r²SCAN predicts that BaAgF$_4$ (space group Cmcm) has a L* (CIELAB colour) of 70, a color coordinate a* of -4, a b* of 84 and a C* value in CIELAB color space of 84.
HSE predicts that Tl$_4$Ni$_7$(PO$_4$)$_6$ (space group Cm) has a calculated minimum direct band gap of 4.29 eV and a calculated band gap in the presence of spin-orbit coupling of 4.13 eV.
r²SCAN predicts that Zr$_4$Au$_2$In$_5$ (space group P2/m) has a density of states at the Fermi level with spin-orbit coupling of 0.50 per eV per atom.
r²SCAN predicts that Ta4GeSiC2 (space group P-6m2) has a mean ε2 over 800–2500 nm (interband only, no Drude term) of 33.
r²SCAN gives Mg$_2$HfZr$_4$ (space group Cmmm) an interband contribution to ε$_2$ at 0.5 eV of 90, an interband contribution to ε$_2$ at 0.75 eV of 75, an interband contribution to ε$_2$ at 1 eV of 58, an interband contribution to ε$_2$ at 1.25 eV of 40, an interband contribution to ε$_2$ at 1.5 eV of 29 and an interband contribution to ε$_2$ at 2 eV of 21.
r²SCAN gives NbMn3Rh4 (space group P4/mmm) a reflectivity for light of wavelength 450 nm of 57 %, a reflectivity for light of wavelength 550 nm of 54 %, a reflectivity for light of wavelength 633 nm of 58 % and a reflectivity for light of wavelength 650 nm of 59 %.
HSE predicts that KMo(BO$_3$)$_2$ (space group R$\bar{3}$) has a largest absolute integrated magnetization in any Mo atomic sphere of 0.54 μ_B.
r²SCAN predicts that CeY$_3$N$_4$ (space group Cmmm) has a V/N of 15 Å^3/atom.
r²SCAN+rVV10 gives Ba$_6$RhTe$_2$I$_3$ (space group C2/m) a total spin magnetic moment with spin-orbit coupling of 1.20 μB per formula unit.
r²SCAN predicts that V$_4$Rh$_5$In (space group P4/mmm) has a fractional change in magnetic moment per fractional change in volume of 2.51 and a modulus of hydrostatic compression of 213 GPa.
r²SCAN shifted to the HSE06 gap gives Li$_4$PtSiO$_6$ (space group C2) a photon energy at which the direct absorption coefficient reaches 1 μm⁻¹ of 4.57 eV, a calculated optical absorption onset relative to E$_g$ of 0.21 eV, a photon energy at which the direct absorption coefficient reaches 10 μm⁻¹ of 4.60 eV, a linear absorption coefficient (direct transitions, 589 nm) of 0.00 per μm and an ideal PCE at 0.5 μm absorber thickness (direct transitions only) of 0.0 %.
GW (G₀W₀@r²SCAN) predicts that CsYHgSe$_3$ (space group Cmcm) has a calculated minimum direct band gap of 2.83 eV, a QP weight at the VBM of 0.77, a quasiparticle residue at the bottom of the conduction band of 0.80, a calculated band gap in the presence of spin-orbit coupling of 2.74 eV and a calculated direct band gap with SOC of 2.74 eV. As measured, it has an optical gap of 2.54 eV (orthorhombic, single crystal, (001) face) and a band gap of 2.54 eV (orthorhombic, single crystal, (001) face, measured on (001) crystal face).
r²SCAN+rVV10 shifted to the HSE06 gap predicts that Mg$_2$SnBr$_6$ (space group P$\bar{3}$1m) has a long-wavelength limit of the optical refractive index n$_∞$ of 2.02, an ion-clamped dielectric constant of 4.09, a RI at 589 nm of 2.10, a long-wavelength birefringence of 0.075, a 589 nm birefringence of 0.082 and a V$_d$ of 17.
r²SCAN predicts that Ba$_5$Mg$_4$Ag$_4$ (space group I4/m) has a real part of the dielectric constant at a wavelength of 633 nm of -8.9 and an imaginary part of the relative permittivity at 633 nm of 13.
r²SCAN gives KBaYSi$_2$O$_7$ (space group P2$_1$/c) a V/N of 15 Å^3/atom. Experiment gives it a volume of 14.76 Å³/atom (diffraction).
r²SCAN predicts that AgCuMgF6 (space group P-31c) has a net spin moment of 0.0 Bohr magnetons per atom.